Benchmark for LaSb3O9 (Cmcm)

Highest zone-center phonon (calculated without LO-TO splitting)
- calculated, r2SCAN meta-GGA: 864 cm⁻¹
- lab: 860 cm⁻¹ (powder, FTIR absorption)